Computed values

HSE03 gives RbK2NaBr4 (rubidium potassium sodium bromide) [P2/m] (under biaxial strain of -1.5% in the (001) plane) a calculated band gap E_g of 5.11 eV. vdW-DF3-opt2 predicts that Sn3Se4TeS [Cm] has a calculated band gap E_g of 0.21 eV. HSE gives ZrAuIn [P63/mmc] a calculated band gap E_g of 0.00 eV. TM predicts that RbTl2NbSe4 [I-42m] (at 3 GPa) has a calculated band gap E_g of 1.49 eV. r²SCAN predicts that Pd3Si2 (palladium silicide) [R-3m] (under biaxial strain of -2.4% in the (0001) plane) has a calculated band gap E_g of 0.00 eV. HSE predicts that fluorite-type PtSn2 (+2.4% biaxial (110) strain at constant perpendicular cell length) has a calculated band gap E_g of 0.00 eV. BLYP gives Na2PbGeSe4 [Cm] (under biaxial strain of +1.5% in the (010) plane) a calculated band gap E_g of 1.36 eV. optB86b-vdW gives Ge2BiGaSe5 [Cm] a calculated band gap E_g of 0.52 eV. HSEsol predicts that the Ti-Ta-Ir compound Ti2TaIr [P4_2/mmc] has a calculated band gap E_g of 0.00 eV. r²SCAN gives the Hf-Mo compound HfMo3 [P4/mmm] a calculated band gap E_g of 0.00 eV. GW (G₀W₀@PBE) gives MgZn3Te4 (magnesium zinc telluride) [P-43m] (under biaxial strain of -1.5% in the (110) plane) a calculated band gap E_g of 2.23 eV. Measurements on unstrained MgZn3Te4 (alloy, F-43m) find a band gap of 2.4 eV (UV-vis-NIR transmittance). r²SCAN gives InGaZnO4 (indium gallium zinc oxide) [R3m] (5 GPa) a calculated band gap E_g of 1.87 eV. In the lab, InGaZnO4 (R-3m) at ambient pressure shows a band gap of 3.27 eV (powder, optical gap). MS0 predicts that RbScO2 [P63/mmc] has a calculated band gap E_g of 4.16 eV. GGA-PBEsol predicts that Ga2NSb [Pmc2_1] (4 GPa) has a calculated band gap E_g of 0.00 eV. LDA gives ZrSi5C6 [R3] a calculated band gap E_g of 0.91 eV. HSE gives the Co-Ni compound Co3Ni [Pm-3m] (3 GPa) a calculated band gap E_g of 0.00 eV. HISS gives the Mn-Ni-Cu compound MnNiCu2 [I4/mmm] a calculated band gap E_g of 0.00 eV. PBE0 predicts that MgZnSe2 (magnesium zinc selenide) [P3m1] has a calculated band gap E_g of 3.35 eV. PBEsol+SOC gives Ge5S2Te3 [Cm] a calculated band gap E_g of 0.29 eV. HSEsol predicts that the Mg-Zn-Ga compound MgZnGa [I4mm] has a calculated band gap E_g of 0.00 eV. PBE0-1/3 predicts that Lu2Si2O7 [C2/m] (at 4 GPa) has a calculated band gap E_g of 8.20 eV. In experiments on Lu2Si2O7 (C2/m) at ambient pressure, the optical gap is 7.15 eV (10 K, exciton peak in synchrotron VUV luminescence excitation). optB88-vdW predicts that NbSnS2Se2 [P-3m1] (+1.2% biaxial strain in the (0001) plane) has a calculated band gap E_g of 0.00 eV. r2SCAN+D4 predicts that Na3SeO4H [P-43m] has a calculated band gap E_g of 3.36 eV. HSE gives scheelite-type BaWO4 (under biaxial strain of +1% in the (001) plane) a calculated band gap E_g of 6.32 eV. HSE predicts that the Au-Sn-In compound AuSn2In [P4/mmm] has a calculated band gap E_g of 0.00 eV. HISS gives the Ca-Al-Zn compound Ca3Al4Zn2 [P-62m] (at the lattice parameters of Ca3Al4Sn2) a calculated band gap E_g of 0.00 eV. DSH predicts that zinc-blende BeSe has a calculated band gap E_g of 3.97 eV. Experimentally, it has a band gap of 4.2 eV. GGA-PBEsol gives In2Al2S2TeSe [Pm] a calculated band gap E_g of 1.06 eV. AM05 gives alpha-B [R-3m] a calculated band gap E_g of 1.47 eV. As measured, B (β-rhombohedral, R-3m) has a band gap of 1.45 eV (indirect interband, 10B enriched, extrapolated to 0 K). GGA-PBEsol predicts that the Y-Ni-In compound YNi2In [P6_3/mmc] has a calculated band gap E_g of 0.00 eV. HSE predicts that Hg4CdSeTe4 [R3m] has a calculated band gap E_g of 0.00 eV. r²SCAN predicts that Hg4SeTe3 [I-42m] has a calculated band gap E_g of 0.00 eV.